{"formula": "Os6AlSi", "sg": "P4/mmm", "xc": "HSE", "remark": "without LO-TO splitting", "top zone-centre optical mode [cm-1]": 298}
{"formula": "PbSe2", "sg": "I4/mcm", "xc": "DFT-LDA", "remark": "without LO-TO splitting", "top zone-centre optical mode [cm-1]": 261}
{"formula": "AgGaS2", "sg": "R3m", "xc": "GGA-PBEsol", "remark": "without LO-TO splitting", "top zone-centre optical mode [cm-1]": 370, "expt.": "AgGaS2 (I-42d): highest zone-centre phonon = 368 cm⁻¹ (a transverse E mode)"}
{"formula": "Ni2GeO4", "sg": "Fd-3m", "case": "+2% biaxial strain in the (001) plane", "xc": "rigid-ion Morse (force field)", "remark": "without LO-TO splitting", "top zone-centre optical mode [cm-1]": 869}
{"formula": "Cd3S2Se", "sg": "Pmn21", "xc": "GGA-PBEsol", "remark": "without LO-TO splitting", "top zone-centre optical mode [cm-1]": 289}
{"formula": "1T-PtS2", "case": "-1.5% equibiaxial strain in (10-10)", "xc": "r²SCAN+D3(BJ)", "remark": "without LO-TO splitting", "top zone-centre optical mode [cm-1]": 349, "expt.": "PtS2 (P-3m1): highest zone-centre phonon = 343 cm⁻¹ (film, Raman)"}
{"formula": "L12 TaAl3", "xc": "SevenNet-l3i5 (machine-learned potential)", "remark": "without LO-TO splitting", "top zone-centre optical mode [cm-1]": 306}
{"formula": "BaCaF2", "sg": "R-3m", "xc": "SOGGA", "remark": "without LO-TO splitting", "top zone-centre optical mode [cm-1]": 310}